Computed values

compound, symmetry, method, average volume per atom [Å^3/atom], lab value
tetragonal Ba3LaTl4, P4/mmm, DFT-r2SCAN, 36.7, -
tetragonal Hf2GeSb3, P-4m2, DFT-r2SCAN, 22.2, -
tetragonal KPd4Tl6, I-42m, DFT-r2SCAN, 24.4, -
tetragonal Ni5SnSe2, I4/mmm, DFT-r2SCAN, 15.8, -
tetragonal In2BiP, I-42d, r²SCANh, 31.2, -
sillenite-type Bi12TiO20, -, DFT-r2SCAN, 16.2, "volume = 16.09 Å³/atom (293 K, diffraction)"
orthorhombic Zr3Cu2Tl2, Cmmm, DFT-r2SCAN, 19.5, -
SrZr2O5, Pnma, r²SCANh, 14.8, -
cubic Ti3CuAl2N, Fd-3m, DFT-r2SCAN, 13.2, -
rhombohedral Mn3FeS6, R-3, r²SCAN+rVV10, 17.3, -
orthorhombic HoCoGe3, Cmmm, DFT-r2SCAN, 17.6, -
monoclinic Sr3CaPt, Cm, DFT-r2SCAN, 40.0, -
tetragonal FeTiSbO6, P42nm, r²SCAN+U, 10.9, -
monoclinic Sc4Pt2In5, P2/m, DFT-r2SCAN, 21.4, -
orthorhombic CaNb2O4, Pbcm, DFT-r2SCAN, 12.6, volume = 12.55 Å³/atom (diffraction)
orthorhombic Y3AlS6, Cmc21, DFT-r2SCAN, 22.9, -